We ran DFT-PBEsol on a (100) slab of IrSi [P2_1/c] (8.4 Å thick) and found that its WF is 5.02 eV. Experimentally, IrSi (Pnma) has a work function of 5.08 eV (photoemission in UHV). We ran AM05 on a neutral Te vacancy (site 5 of 7) in MgCd3Hg3Te7 [Cm] (42-atom cell) and found that its calculated highest occupied to lowest unoccupied eigenvalue gap is 0.144 eV. When a substitutional P impurity at the Se site in TaPtSe2Te2 [P-3m1] (on 1 of 8 sublattice sites) is calculated with DFT (r2SCAN) (remark: doubtful: it includes the strain energy of another functional's geometry), the substitution energy is 0.57 eV. When AgC4N3 [Ima2] is calculated with HISS, the calculated bandgap energy is 5.29 eV.